Calculations on WO3 (P-421m) (-0.8% uniaxial strain along [001]) with DFT (r2SCAN) yield an average transverse strain of 0.283 %.

With TM, we obtain for triclinic C5H7N11O6 (P-1, #2) (pressurized to 0.5 GPa) (remark: doubtful) an average electron effective mass of 3.87 mₑ.

With DD-RSH-CAM, we obtain for orthorhombic carbon dioxide (CO2) (Pnma, #62) (pressurized to 2 GPa) a computed energy band gap of 12.21 eV.

Calculations on orthorhombic La4PdPtAl2 (Pmm2, #25) with DFT-PBEsol yield an atomic volume of 26.0 Å³ per atom.

Calculations on fluorite-type gold dialuminide (uniaxially strained by -1% along [110]) with DFT (r2SCAN) yield a DOS within ~0.2 eV of EF of 0.293 states/eV per atom, a mean Fermi speed of 11.18 10⁵ m/s, an elastic strain energy of 0.478 meV per atom and a uniaxial normal stress (compression negative) of -0.986 GPa.

Calculations on rhombohedral Cs3MoO3H3 (R3, #146) with DFT-PBEsol yield a formation energy per atom of -1.22 eV/atom.

Calculations on tetragonal RuFe2ZnC (P4/mmm, #123) (uniaxially strained by +2.4% along [001]) with mBEEF yield a computed energy band gap of 0.00 eV.

With DFT (LDA), we obtain for tetragonal LaMnNP (P4/nmm, #129) ((001) in-plane biaxial strain of +3%) a DOS within ~0.2 eV of EF of 0.532 states/eV per atom, a degree of spin polarisation around EF of 0.52 %, a maximum site-projected spin moment of 0.223 Bohr magnetons, an elastic strain energy of 24.77 meV per atom and a mean in-plane normal stress in the tension-positive convention of 8.791 GPa.

Calculations on tetragonal Sr2CoPd3Ga4 (P-4m2, #115) with DFT (LDA) yield a DOS within ~0.2 eV of EF of 0.622 states/eV per atom, a degree of spin polarisation around EF of 4.09 % and a maximum site-projected spin moment of 0.514 Bohr magnetons.

Calculations on Sc3TaCo4 (P4/mmm) (+2% biaxial strain in the (001) plane, other dimensions held) with MACE-MPA-0 (machine-learned potential) yield an elastic strain energy of 11.87 meV per atom and a mean in-plane normal stress in the tension-positive convention of 6.049 GPa.

Calculations on monoclinic LiH4PCO3 (P21/c, #14) (uniaxially strained by -1.2% along [010]) with rVV10 yield an average electron effective mass of 0.59 mₑ.

With r²SCAN+D3(BJ)-ATM, we obtain for monoclinic C6Br4O6Ru2 (C2/m, #12) (pressurized to 4 GPa) an atomic volume of 16.4 Å³ per atom.

Calculations on NaFeHfTe4 (Cm) with SevenNet-0 (machine-learned potential) (remark: without LO-TO splitting) yield a highest-frequency Γ mode without LO–TO splitting of 198 cm-1.

With HSE06+D3, we obtain for monoclinic Mg2CdSn3O6 (Cm, #8) (under +4.5% shear between [100] and [010]) a ⟨dNN⟩ of 2.054 Å, a minimum first-shell coordination distance d_min of Sn of 2.085 Å and a longest center-to-vertex distance in the Sn coordination polyhedron of 2.207 Å.

With DFT (r2SCAN), we obtain for tetragonal Cs4TaNb3N8 (P-4, #81) a computed energy band gap of 2.15 eV.

With DFT (LDA), we obtain for PtCo2PdNi4 (P-4m2) a DOS within ~0.2 eV of EF of 1.287 states/eV per atom, a degree of spin polarisation around EF of -64.63 % and a maximum site-projected spin moment of 1.761 Bohr magnetons.

Calculations on trigonal Hf2NbS3Te3 (P3m1, #156) ((0001) in-plane biaxial strain of -2%) with r²SCAN+D3(BJ) (remark: doubtful) yield an elastic strain energy of 8.220 meV per atom.

Calculations on tetragonal ZrHg2Sb (I-4m2, #119) with DFT-PBEsol yield a single-crystal elastic constant C13 of 70.00 GPa, a single-crystal elastic constant C33 of 147.3 GPa, a single-crystal elastic constant C44 of 29.82 GPa, a Poisson's ratio from the Hill-averaged bulk and shear moduli of 0.340, a polycrystalline P-wave velocity of 3.507 km s⁻¹ and a transverse elastic wave velocity in the polycrystal of 1.728 km s⁻¹.

With PET-OMat-S (machine-learned potential), we obtain for cubic Pb2FeH6 (Fm-3m, #225) a G_Hill of 7.56 GPa, an E_Hill of 21.63 GPa, a single-crystal elastic constant C11 of 80.56 GPa, a single-crystal elastic constant C12 of 37.65 GPa, a single-crystal elastic constant C44 of 3.08 GPa and a Poisson's ratio from the Hill-averaged bulk and shear moduli of 0.431.

With DFT (r2SCAN), we obtain for cubic nickel (Ni) (Pm-3n, #223) an atomic volume of 10.7 Å³ per atom. In experiments on Ni (Fm-3m), the volume is 10.94 Å³/atom (293 K, diffraction).

Calculations on tetragonal MoAu8 (I4/mmm, #139) (fixed MoIr8 cell) with hybrid DFT (HSE06) yield a total magnetic moment per atom of 0.36 Bohr magnetons per atom.

Calculations on monoclinic Cs4Ca4AsPSb2 (C2, #5) with hybrid DFT (HSE06) yield a computed energy band gap of 2.23 eV.

With optB88-vdW, we obtain for orthorhombic LaSe5 (Cmcm, #63) a computed energy band gap of 0.00 eV.

Calculations on cubic TaRuCoGa (F-43m, #216) ((111)-plane biaxial strain: +2%, cell clamped out of plane) with hybrid DFT (HSE06) yield a total magnetic moment per atom of 0.25 Bohr magnetons per atom.

Calculations on monoclinic Li2MnZrSe4 (P2/m, #10) (alternating spin-up and spin-down (100) planes) with DFT (r2SCAN) yield a total magnetic moment per atom of 0.00 Bohr magnetons per atom.

Calculations on tetragonal Zr5Te4 (I4/m, #87) (uniaxially strained by +2% along [100]) with DFT (r2SCAN) yield a unit cell dimension c of 3.867 Å, a density ρ of 6.967 g/cm³, a ⟨dNN⟩ of 2.955 Å, a minimum first-shell coordination distance d_min of Te of 2.935 Å, a longest center-to-vertex distance in the Te coordination polyhedron of 3.102 Å and an average transverse strain of -0.667 %. In experiments on unstrained Zr5Te4 (I4/m), a = 10.766, c = 3.842 Å (293 K, diffraction).

Calculations on CF2OS (P21/c) (-1.5% biaxial strain in the (010) plane) with rVV10 (remark: doubtful) yield a hole eff. mass (directional harmonic avg.) of 2.913 mₑ.

With DFT-PBEsol, we obtain for MgSn4Se5 (I4/m) a single-crystal elastic constant C44 of 15.27 GPa and a Poisson's ratio from the Hill-averaged bulk and shear moduli of 0.280.

With PET-OMat-S (machine-learned potential), we obtain for A15 Cr3Pt (Pm-3n) (+2.25% biaxial strain in the (111) plane) an elastic strain energy of 3.015 meV per atom and a mean in-plane normal stress in the tension-positive convention of 1.641 GPa.

Calculations on tetragonal Fe4Ir2GaSn (P-4m2, #115) with HSEsol yield a computed energy band gap of 0.00 eV.

With LDA+U, we obtain for cubic GdAu2Mg (Fm-3m, #225) (fixed GdAu2Li cell) a DOS within ~0.2 eV of EF of 0.584 states/eV per atom, a mean Fermi speed of 6.755 10⁵ m/s, a degree of spin polarisation around EF of 3.27 % and a maximum site-projected spin moment of 6.936 Bohr magnetons.

Calculations on trigonal TaNbFe4 (P-3m1, #164) with MACE-MPA-0 (machine-learned potential) yield a G_Hill of 50.11 GPa, an E_Hill of 136.6 GPa, a single-crystal elastic constant C11 of 228.4 GPa, a single-crystal elastic constant C12 of 123.4 GPa, a single-crystal elastic constant C13 of 128.4 GPa and a single-crystal elastic constant C33 of 288.5 GPa.